- BaFe2Sb4O14 (C2/c): HSE06 calculated energy gap 2.31 eV
- manganese distannide (MnSn<sub>2</sub>) (I4/mcm): MACE-MPA-0 (machine-learned potential) volume 20.2 A^3/atom; vs experimental value: volume = 19.94 Å³/atom (157 K, diffraction)